Computed values

Crystal & Symmetry & Case & Functional & Volume [Å³ per atom] & expt. \\
\hline
Li₂PtGa & F4̄3m & - & DFT (PBE) & 13.9 & volume = 13.97 Å³/atom (diffraction) \\
NaLaZr₂O₆ & P4/mmm & at 4 gigapascals & DFT (r2SCAN) & 13.6 & - \\
PbCaTi₂O₆ & P4/mmm & - & DFT (LDA) & 11.4 & - \\
PbZnTe2 & R-3m & at 1 GPa & PET-OMat-S (machine-learned potential) & 28.7 & - \\